| crystal | symmetry | case | experimental value | theory | remark | result |
|---|---|---|---|---|---|---|
| Ti6IrGa | Pm-3 | (221) surface | - | DFT (PBEsol) | - | surface energy σ 2.23 J/m² |
| film of FeCo(110) on KTaO3(110) | - | - | - | r²SCAN+rVV10 | - | shortest interatomic distance across the interface 2.06 Å; interface dipole 1.02 eV |
| rhombohedral tungsten carbide | R3m | - | WC (P-6m2): volume 10.38 Å³/atom (diffraction) | r2SCAN meta-GGA | - | mean atomic volume 10.4 Å3/atom |
| P213 FeSi(110) on F-43m GaSb(110) | - | - | - | r²SCAN+rVV10 | - | work of interfacial separation 2.11 J/m²; shortest interatomic distance across the interface 2.42 Å; interface dipole 1.04 eV |
| film of hexagonal NbN(10-10) on ZnSe(110) | - | - | - | r²SCAN+rVV10 | this method failed a lab check: work of separation | work of interfacial separation 0.353 J/m² |
| ThCr2Si2-type YIr2Si2 | - | - | YIr2Si2 (P4/nmm): volume 16.12 Å³/atom (293 K, diffraction) | r2SCAN meta-GGA | - | mean atomic volume 16.4 Å3/atom |
| film of TiO2(112) [I41/amd] on AlP(110), coincidence cell 2 | - | - | - | r²SCAN+rVV10 | - | work of interfacial separation 1.14 J/m²; shortest interatomic distance across the interface 1.74 Å; interface dipole -0.105 eV |
| NbW9 | P2/m | (102) surface | - | r2SCAN meta-GGA | - | surface energy σ 3.62 J/m² |
| Ba3TiS5(001)/SrTiO3(100) heterojunction | - | - | - | r²SCAN+rVV10 with HSE06 band edges | - | band offset VBM(Ba3TiS5) − VBM(SrTiO3) 2.14 eV; band offset CBM(Ba3TiS5) − CBM(SrTiO3) 1.01 eV |
| tetragonal Ni9Ge2Si | P4/mmm | - | - | r2SCAN meta-GGA | the magnetic order is undecided | magnetization M 0.03 μB per atom |
| In0.4375Ga0.5625As/In0.125Al0.625Ga0.25As heterojunction on a (001) In0.5Al0.5As substrate | - | - | - | HSE06 + SOC | - | band offset CBM(In0.125Al0.625Ga0.25As) − CBM(In0.4375Ga0.5625As) 0.729 eV; band offset VBM(In0.4375Ga0.5625As) − VBM(In0.125Al0.625Ga0.25As) 0.229 eV; calculated bandgap of In0.4375Ga0.5625As 0.645 eV; calculated bandgap of In0.125Al0.625Ga0.25As 1.60 eV |
| film of ZnF2(101) on LaBO3(011) | - | - | - | r²SCAN+rVV10 | - | work of interfacial separation 0.851 J/m²; shortest interatomic distance across the interface 2.06 Å; interface dipole 1.41 eV |
| tetragonal Cd28O5S23 | P-4m2 | - | - | an estimate of the branch point (r²SCAN+rVV10) | - | E_CNL − EV 1.48 eV |
| tetragonal ZrReSi | P4/nmm | - | - | r2SCAN meta-GGA | - | mean atomic volume 16.9 Å3/atom |
| trigonal SrLa5Ga5HfO18 | P3 | - | - | r2SCAN meta-GGA | - | optical dielectric constant calculated with r2SCAN 4.54 |
| film of KMgF3(100) on cubic PbTiO3(100) | - | - | - | r²SCAN+rVV10 | - | work of interfacial separation 1.63 J/m²; shortest interatomic distance across the interface 2.08 Å; interface dipole -2.02 eV |
| hexagonal YHSe | P63/mmc | - | - | r2SCAN meta-GGA | - | calculated energy gap 2.33 eV |
| film of Cu(100) on TiAl(001), coincidence cell 2 | - | - | - | r²SCAN+rVV10 | - | work of interfacial separation 3.93 J/m²; shortest interatomic distance across the interface 2.52 Å; work function of Cu minus that of TiAl -0.117 eV |
| R-3c Al2O3(0001) on F-43m CdTe(111)B, fit 2 | - | - | - | r²SCAN+rVV10 | - | work of interfacial separation 1.18 J/m²; shortest interatomic distance across the interface 2.24 Å; interface dipole 0.819 eV |
| film of InGaO3(0001) on K2PdCl6(111) | - | - | - | r²SCAN+rVV10 | - | work of interfacial separation 0.365 J/m²; shortest interatomic distance across the interface 2.63 Å; interface dipole 0.562 eV |
| Fm-3m CaS(100) on Pm-3m SrZrO3(100) | - | - | - | r²SCAN+rVV10 | - | shortest interatomic distance across the interface 2.34 Å; interface dipole 1.88 eV |
| trigonal calcium magnesium nitride | P-3m1 | - | - | G0W0 from r²SCAN | - | calculated spin-orbit-corrected G0W0 minimum direct gap 3.77 eV; calculated ΔEg (direct minus fundamental, SOC-corrected G0W0) 0.00 eV |
| P-31m Li2ZrF6(10-11) on C2/c BiVO4(110) | - | - | - | r²SCAN+rVV10 with HSE06 band edges | - | band offset VBM(Li2ZrF6) − VBM(BiVO4) -3.08 eV; band offset CBM(Li2ZrF6) − CBM(BiVO4) 2.77 eV |
| In0.0625Ga0.9375As0.5625Sb0.4375/In0.75Al0.25As0.9375Sb0.0625 heterojunction on a (110) InP substrate | - | - | - | HSE06 + SOC | - | band offset CBM(In0.75Al0.25As0.9375Sb0.0625) − CBM(In0.0625Ga0.9375As0.5625Sb0.4375) -0.136 eV; band offset VBM(In0.0625Ga0.9375As0.5625Sb0.4375) − VBM(In0.75Al0.25As0.9375Sb0.0625) 0.304 eV; calculated bandgap of In0.0625Ga0.9375As0.5625Sb0.4375 0.629 eV; calculated bandgap of In0.75Al0.25As0.9375Sb0.0625 0.797 eV |